## O4TaY (P21, #4), (1 0 0) facet, 15.3 Å film
MACE-MPA-0 (machine-learned potential) results
specific surface energy: 0.9 J/m²

## zinc-blende GeSi, (1 1 0) facet, 17.8 Å film, hydrogen-capped
r²SCAN results
γ (relative to bulk and molecular H2): 0.241 J/m²

## low quartz (O2Si), (10-10) facet, 11.4 Å film
GGA-PBEsol results
⟨d_NN⟩: 1.588 Å
vertical distance between the film's topmost and bottommost nuclei: 10.34 Å
shortest interatomic distance: 1.538 Å

## cubic H2Lu, (1 1 1) facet, 14.5 Å film
r2SCAN+D3(BJ) results
mean density of states in a window of roughly ±0.2 eV centred on E_F: 0.147 states/eV per atom

## rock-salt NaF (Fm-3m)
PW91 results
polycrystalline longitudinal sound velocity: 5.720 km s⁻¹
transverse sound velocity v_t of the polycrystalline aggregate: 3.369 km s⁻¹
θ_D^el: 475.5 K
experiment: longitudinal speed of sound 5.66 km/s (cubic, single crystal, 298 K), transverse speed of sound 3.33 km/s (isotropic speed), Debye temperature 492 K (cubic, single crystal)

## HfLi2O3 (C2/c, #15), (0 1 0) facet, 8.9 Å film
HSE06@PBE results
calculated energy gap: 4.8 eV

## Ru2PtNi (Cm)
MACE-MPA-0 (machine-learned potential) results
bulk modulus: 260 GPa

## Al3InN6Y2 (C2/m, #12)
PET-OMat-S (machine-learned potential) results
θ_D^el: 646.7 K

## Cd3SeTe2 (P3m1, #156), V_Cd⁰ defect (next to 1 Se and 3 Te), 24-atom cell
BLYP results
remark: doubtful
net spin magnetisation per cell: 0.289 μ_B
maximum local spin moment: 0.075 μ_B

## beta-Co, (1 1 1) facet, 12.0 Å film
PW91 results
mean density of states in a window of roughly ±0.2 eV centred on E_F: 0.921 states/eV per atom
DOS spin polarization near E_F: -66.67 %
maximum local spin moment: 1.733 μ_B

## β-Mg2O7P2 (C2/m, #12), Ge_P defect, 16.7% Ge
PBE+D3 results
net spin magnetisation per cell: 1 μ_B
maximum local spin moment: 0.292 μ_B

## rhombohedral Sb2Se3, atomically thin sheet, 1 layer
PBE+D3(BJ) results
cleaving energy: 0.4 J/m²

## ZnHg3Te4 (P-43m)
PBEsol+D3(BJ)-ATM results
remark: doubtful: the k-mesh, or the interpolation on it, may be too coarse
Hill shear modulus: 14.08 GPa
VRH-averaged elastic modulus E: 38.55 GPa
Poisson's ratio (Voigt–Reuss–Hill average): 0.369
polycrystalline longitudinal sound velocity: 2.962 km s⁻¹
transverse sound velocity v_t of the polycrystalline aggregate: 1.351 km s⁻¹
θ_D^el: 143.3 K

## BrPPbZr (Pmn21, #31), atomically thin sheet, 1 layer
optB88-vdW results
remark: doubtful: it includes the strain energy of another functional's geometry
E_form: -0.7 eV per atom

## Al2CS (R3m, #160), (11-20) facet, 5.1 Å film
GGA-PBEsol results
mean density of states in a window of roughly ±0.2 eV centred on E_F: 0.242 states/eV per atom

## Ga4Sb3Bi (Pmm2)
PET-MAD-S 1.6 (machine-learned potential) results
atomic volume: 30 Å3/atom